Computed values

Compound, Symmetry, Case, Method, Remark, Result, observed
monoclinic magnesium tungsten oxide, -, "copper on the magnesium site, 12.5% Cu-doped", mTASK, doubtful, calculated largest Eg near the Fermi energy 2.159 eV, "MgWO4 (P2/c): optical gap = 4.17 eV (at an unstated temperature, by ultraviolet–visible spectroscopy, on a sample made by solid-state reaction)"
Ba3Sr3ZrO8, C2/m, -, rSCAN, -, electron effective mass m* 0.63 m_0, -
LaFeCN, #129, "gallium on the iron site, 1/8 substitution", HSE06, -, average DOS within approximately ±0.4 eV of the Fermi level 0.188 states/eV per atom; spin polarisation near the Fermi level 23.37 %; total spin moment ms of the cell 17.86 μB; maximum atom-resolved spin moment 2.979 μB, -
CoGe, Pnma, -, HSE06, -, calculated band gap 0.00 eV, "CoGe (P213): band gap = 0 eV (metallic, no gap)"
B2S2O9, #5, -, HSE06+D3, -, volume 10.8 A^3/atom, -
In5P2As2Sb, #8, "magnesium on the indium site (next to 2 As and 2 P), 1/15 substitution", r2SCAN, -, calculated largest Eg near the Fermi energy 0.287 eV; calculated electronic gap between occupied and empty levels 0.000 eV, -
Si4CSn3, #8, -, r2SCAN, -, volume 20.9 A^3/atom, -
FeSeS, #198, -, PBEsol, -, longitudinal sound speed in the polycrystalline material 7.112 km/s; polycrystalline transverse sound velocity 4.426 km/s; θD from elastic constants 603.8 K, -
TiTaCo2AlNi3, Pmm2, -, BEEF-vdW, doubtful: it includes the strain energy of another functional's geometry, alloy formation enthalpy from the Pmm2 parent compounds TiTaCo2Al4 and TiTaCo2Ni4 -56.26 meV per atom, -
Sr2GaGeN, #11, -, HSEsol, -, calculated band gap 0.50 eV, -
Mg2Cd3Se3Te2, #160, -, PET-MAD-S 1.6 (machine-learned potential), without LO-TO splitting, highest phonon wavenumber at q = 0 (without LO–TO splitting) 320 cm^-1, -
Ta3Mo3C4, #99, -, r2SCAN, -, average DOS within approximately ±0.2 eV of the Fermi level 0.496 states/eV per atom, -
Ni5Al3(100) surface, #55, 4.9-Å-thick slab, r2SCAN+rVV10, -, E_surf 2.65 J/m², -
SrYAuSe3, -, "(010) film, about 8 Å thick (on the ordered crystal's own axes), with Te for the outermost Se", GAM, -, calculated band gap 1.18 eV, -
Pt3Ge2Si2, #2, "antimony on the germanium site, 1/10 substitution", r2SCAN, -, "lattice constant a 3.827 angstrom; cell length b 5.129 angstrom; c-axis length 6.439 angstrom; ⟨dNN⟩ (dopant site, 5-fold coordination) 2.636 angstrom; atomic volume change ΔΩ/Ω0 1.330 %", -
TiTaCo3Cu, R3m, "Hf substituting for Ti, 1 in 4", optB88-vdW, -, average DOS within approximately ±0.4 eV of the Fermi level 1.308 states/eV per atom, -
Cd4S3Te(11-20) surface, #160, 10.6-Å-thick slab, Stillinger-Weber (force field), -, E_surf 0.75 J/m², -
Cr2Rh5, -, "(001) film, about 10 Å thick ({11-23} on the underlying hexagonal axes), with Au for the outermost Rh", N12, doubtful, average DOS within approximately ±0.2 eV of the Fermi level 1.227 states/eV per atom; spin polarisation near the Fermi level 5.46 %; maximum atom-resolved spin moment 2.514 μB, -
In7Sn3, #186, "lead on the indium site (6-fold site), 1/28 substitution", r2SCAN, -, energy of substitution -0.13 eV, -
silver indium diselenide, #4, -, MACE-MPA-0 (machine-learned potential), -, ΔEf -0.40 eV per atom, AgInSe2 (I-42d): formation enthalpy = -241.8 kJ/mol
MoWPd2Pt2, #25, -, r2SCAN, -, volume 15.0 A^3/atom, -
vanadium aluminium carbide, -, "(11-20)-cut slab, about 7 Å thick, orientation given in the ordered crystal's axes, with tin in place of the outermost aluminum", HSE06, -, average DOS within approximately ±0.2 eV of the Fermi level 0.375 states/eV per atom, -
Hg3Se2Te(010) surface, #9, 6.7-Å-thick slab, PBEsol, -, E_surf 0.20 J/m², -
BaGe7As3P9, #1, -, r2SCAN, -, calculated band gap 1.13 eV, -
Mg2GeSi2O8, #12, "neutral magnesium vacancy, 26 atoms/cell", HSE06, -, calculated largest Eg near the Fermi energy 2.299 eV; calculated electronic gap between occupied and empty levels 2.299 eV; total spin moment ms of the cell 2 μB; maximum atom-resolved spin moment 0.752 μB, -
Cs2Mg2KTlTe4, Cm, -, r2SCAN, doubtful: the cell and its end members may not have kept one structure, alloy formation enthalpy from the C2/m parent compounds CsMgTlTe2 and CsMgKTe2 4.863 meV per atom, -
Hg3As2Cl2, #2, "sulfur on the chlorine site, 1/10 substitution", r2SCAN+D3(BJ), doubtful, energy of substitution 1.32 eV, -
RuPt14Pd, #123, -, HSE06, -, average DOS within approximately ±0.4 eV of the Fermi level 1.105 states/eV per atom, -
δ-AuSn, -, "gallium on the gold site, 12.5% Ga-doped", mBEEF, -, average DOS within approximately ±0.4 eV of the Fermi level 0.375 states/eV per atom, -
YRuSb2(101) surface, #129, 11.8-Å-thick slab, LDA, doubtful: it includes the strain energy of another functional's geometry, E_surf 1.21 J/m², -
Ba3Ti2InO9, #164, "neutral titanium vacancy, 30 atoms/cell", r2SCAN, -, average DOS within approximately ±0.4 eV of the Fermi level 0.327 states/eV per atom; spin polarisation near the Fermi level -47.27 %; total spin moment ms of the cell 5.998 μB; maximum atom-resolved spin moment 0.947 μB, -
NbW2AlN4, #6, -, r2SCAN+SOC, -, average DOS within approximately ±0.4 eV of the Fermi level 0.330 states/eV per atom, -